Compound  Space group  System  measured  Theory  Remark  Result
MgZn5SiO8  Immm  -  -  hybrid DFT (HSE06)  -  calculated direct band gap 3.538 eV; median of the energy distribution of optical transitions 12.00 eV
CdHfO3  R3  R3 order with 88% unlike pairs  -  DFT (r2SCAN)  -  ΔE relative to the R-3 configuration 29.15 meV per atom
HfCoIn5  P4/mmm  -  -  r2SCAN+rVV10  -  heat of formation -0.1 eV atom⁻¹
tetragonal SnAgPd2  No. 123  -  -  MACE-MPA-0 (machine-learned potential)  -  incompressibility 106 GPa
hexagonal BaGe3O4  No. 190  -  -  DFT (r2SCAN)  -  heat of formation -1.8 eV atom⁻¹
Ir  -  (110) biaxial strain, ε = -3%  unstrained Ir (Fm-3m): volume 14.15 Å³/atom (diffraction)  MS2  -  atomic volume 13 Å3/atom
Cr3Si-type V3Ge  -  +1.5% [110] uniaxial strain, lateral dimensions fixed  unstrained V3Ge (Pm-3n): band gap 0 eV (a metal, no gap)  hybrid DFT (HSE06)  -  calculated energy band gap 0.0 eV
hexagonal Ir2Nb  No. 191  -  -  DFT (PBEsol)  -  heat of formation -0.3 eV atom⁻¹
rhombohedral LaCsS2  No. 166  -  -  LDA (VWN)  doubtful  direction-averaged hole mass mh (harmonic mean) 0.780 m₀
trigonal Bi2Al2Se5  No. 164  lattice parameters set to In2Bi2Se5 values  -  DFT (r2SCAN)  -  D(E) averaged from about 0.2 eV below to about 0.2 eV above EF 0.258 states/eV per atom
triclinic C11H17NO3  No. 1  at p = 2 GPa  -  HSE06+D3(BJ)  -  calculated energy band gap 5.8 eV
Co5Si  P-62m  -  -  DFT (r2SCAN)  doubtful: it includes the strain energy of another functional's geometry  heat of formation -0.1 eV atom⁻¹
Ta2W3Ru4  P-3m1  -  -  DFT-LDA  doubtful: it includes the strain energy of another functional's geometry  heat of formation 0.1 eV atom⁻¹
orthorhombic Pd6Sc3Lu2Y  No. 71  -  -  DFT (PBEsol)  -  atomic volume 19 Å3/atom
orthorhombic MoMg3N4  No. 31  (010) biaxial strain, ε = -0.75%  -  GLLB-SC  -  calculated energy band gap 5.0 eV
orthorhombic Cu4CaP2  No. 65  -  -  MS2  -  D(E) averaged from about 0.2 eV below to about 0.2 eV above EF 0.277 states/eV per atom